crystal & space group & system & method & computed band gap [eV] & measured \\
\hline
LuYOsAu & F-43m & - & PBEsol+SOC & 0.0 & - \\
CdZnGa4O8 & F-43m & at 20 GPa & HSE06@PBE & 4.2 & - \\
Zn8S7Se & No. 156 & - & r2SCAN+D3(BJ) & 2.2 & - \\
ScGaN2 & R-3m & - & PBE & 1.5 & - \\
B4Al4NP7 & No. 8 & - & PBE & 0.0 & - \\
C15 Ir2Sc & No. 227 & (110) biaxial strain, ε∥ = +1.6%, ε⊥ = 0 & PBE & 0.0 & unstrained Ir2Sc (C15, Fd-3m): band gap = 0 eV (a metal, no gap) \\
elpasolite dipotassium sodium hexafluoroaluminate & - & +0.75% biaxial strain parallel to (111) & GLLB-SC & 12.7 & - \\
wurtzite gallium(III) phosphide & - & under uniaxial strain of +0.5% in the [1-100] direction & PBEsol & 1.2 & GaP (P63mc): band gap = 2.19 eV (nanostructure, film, 10 K, photoluminescence excitation) \\